DFT results

Formula & Symmetry & lab value & Functional & Bulk modulus [GPa] \\
\hline
Sn$_{3}$TiCa$_{4}$Si$_{4}$O$_{20}$ & P$\bar{1}$ & - & r2SCAN+rVV10 & 129 \\
PtScSi$_{2}$ & Pnma & - & r2SCAN meta-GGA & 135 \\
Mg2CuZn & Cmcm & - & r2SCAN meta-GGA & 68 \\
LiNiVO$_{4}$ (lithium nickel vanadate) & P4$_{3}$22 & - & r2SCAN+U & 135 \\
NiMgSi$_{2}$ & P2$_{1}$/m & - & r2SCAN meta-GGA & 114 \\
Ca$_{2}$Ba$_{2}$P$_{2}$O & I4/mmm & - & r2SCAN+rVV10 & 55 \\
B1 thorium monoarsenide & - & bulk modulus = 118 GPa (high-pressure X-ray diffraction) & DFT-LDA & 114 \\
Ta$_{3}$Zr$_{2}$Ge$_{4}$ & Pnma & - & r2SCAN meta-GGA & 174 \\